r2SCAN meta-GGA predicts that FeCo3Ge [R3m, No. 160] has a mean atomic volume of 11.5 A^3/atom.
r2SCAN meta-GGA predicts that Sr2CaF6 [Immm, No. 71] has an elastic shear modulus of 37 GPa and a modulus of elasticity of 96 GPa.
derived from G0W0 from HSE06 gives MgCl6 [P-1, No. 2] a G₀W₀ quasiparticle gap opening relative to HSE06 of 2.23 eV.
r2SCAN meta-GGA predicts that CeCoSi3 [I4mm] has a net spin moment of 0.00 Bohr magnetons per atom.
When Ta5N6 (P63/mcm) is measured, the bulk modulus is 287 GPa (powder, synchrotron XRD in a diamond anvil cell to 41 GPa). HSE06 hybrid DFT gives Ta5N6 [P63/mcm] a HSE06 bulk modulus of 321 GPa, a G_HSE06 of 178 GPa and a HSE06 Young's modulus of 450 GPa.
r2SCAN meta-GGA gives Hf2O [Pnnm, No. 58] a density ρ of 13.55 g/cm^3, an E_hull (compound itself excluded from the hull) of 51 meV atom⁻¹, a cohesive energy E_c of 7.07 eV per atom and a DOS(E_F) of 0.25 per eV per atom.
r2SCAN meta-GGA predicts that TiIrSi (101) [Pnma, No. 62] has a surface energy γ of 2.36 J m⁻².
r2SCAN+rVV10 gives the (130) surface of Ho4AlSe2 [Cmcm] a workfunction of 3.35 eV.
r2SCAN meta-GGA gives NaY(PO4)F [C2/m, No. 12] an incompressibility of 114 GPa.
r2SCAN meta-GGA predicts that FeUO4 (101) [Pbcn, No. 60] has a surface energy γ of 1.07 J m⁻².
r2SCAN meta-GGA gives Li3Sc(BO3)2 [P21/c, No. 14] a net spin moment of 0.00 Bohr magnetons per atom.
r2SCAN+U gives NiSiO3 (110) [C2/c, No. 15] an ionisation energy of 7.29 eV.
r2SCAN+U gives La4MgMo2O12 [R-3] a maximum local moment m_max of 0.53 Bohr magnetons, a saturation magnetic polarisation J_s of 0.00 T and a ferromagnetic stabilization energy relative to the lowest competing magnetic order of -4.8 meV per magnetic atom.
r2SCAN+DMFT at 600 K with a fixed double counting, paramagnetic gives Fe6Ga [R-3m] a DMFT-calculated electronic gap of the paramagnet of 0.0 eV, a largest DMFT instantaneous on-site magnetic moment (z component) of 2.52 Bohr magnetons and a maximum single-axis long-lived local moment of the paramagnetic phase from DMFT of 2.10 Bohr magnetons.
r2SCAN meta-GGA gives Cr2VO6 (100) [P42/mnm, No. 136] a surface energy γ of 0.95 J m⁻².
r2SCAN meta-GGA gives Sr2P2Se6 (100) [P21/c, No. 14] a surface energy γ of 0.24 J m⁻².